First-principles data

Task: estimate the PBEsol, with the gap widened to HSE06's result for tetragonal ordered Ga0.75Al0.25P [No. 121] (carriers: electrons).
Answer: electronic permittivity with the gap widened to HSE06's 8.7 and static permittivity with the gap widened to HSE06's 10.9

Q: What does r2SCAN give for rhombohedral Co4GaGe3 (21-31) [No. 146]?
A: The surface energy is 1.50 J/m2.

Q: What does RPBE give for tetragonal Fe3Co4Ge (112) [No. 123] (remark: on (112), next to Co and Fe)?
A: The barrier to splitting adsorbed N2 in RPBE is 1.53 eV, the barrier to splitting gaseous N2 in RPBE is 1.43 eV, the energy of N2's fragments side by side in RPBE is -0.38 eV and the transition-state energy for splitting N2 in RPBE is 1.425 eV.

Q: What does r2SCAN give for tetragonal BaLa2Ta2N6 [No. 139]?
A: The shear modulus is 73 GPa and the Young's modulus is 185 GPa.

Q: What does HSE06 give for monoclinic ordered Sr0.5Ca0.5O2 [No. 5]?
A: The calculated least direct gap is 5.63 eV.

Task: estimate the r2SCAN result for the (111) surface of MoP2 [Cmc21].
Answer: surface energy 1.65 J/m2

Task: estimate the r2SCAN result for a dilute Ag dopant in orthorhombic molybdenum digermanide.
Answer: heat of solution of Ag 2.53 eV, heat of solution of Ag at saturation 2.53 eV and change of volume by one atom of Ag 4.6 Å³

When KBiS2 (R-3m) is measured, the band gap is 1.55 eV (powder, diffuse reflectance).
Task: estimate the DD-RSH-CAM with spin-orbit coupling result for KBiS2 [R-3m].
Answer: calculated band gap 1.83 eV

Q: What does r2SCAN give for the (211) surface of L12 TiPd3 [Pm-3m]?
A: The surface energy is 2.02 J/m2.

Q: What does r2SCAN give for tetragonal ordered HgTe0.75S0.25 [No. 115]?
A: The density is 7.68 g/cm³, the energy above competing phases is 28 meV/atom, the cohesive energy is 1.63 eV/atom and the states at Fermi level is 0.01 per eV per atom.

Q: What does r2SCAN give for orthorhombic NbMoBC [No. 63]?
A: The net magnetic moment is 0.00 μB/atom.

Task: estimate the r2SCAN+rVV10 result for orthorhombic ZnGaAsS (120) [No. 29] (against: water).
Answer: semilocal ionisation energy 5.61 eV and semilocal electron affinity 3.61 eV

Q: What does r2SCAN give for triclinic Y7HfSi8O28 [No. 1]?
A: The bulk modulus is 146 GPa.

Task: estimate the r2SCAN result for rhombohedral BiAl(BO3)2 [No. 148].
Answer: mean surface energy of the equilibrium shape 0.67 J/m², share of the equilibrium shape on its main form of face 86 %, flatness of the equilibrium shape 1.45, elongation of the equilibrium shape 1, sphericity of the equilibrium shape 0.84 and formation energy of a 5 nm particle -2.420 eV per atom

Q: What does r2SCAN give for monoclinic Ag3AuCd [No. 8]?
A: The bulk modulus is 106 GPa.

Task: estimate the r2SCAN+D4 result for tetragonal Hf2SiAsTe2 [No. 115].
Answer: volume 23.2 Å³/atom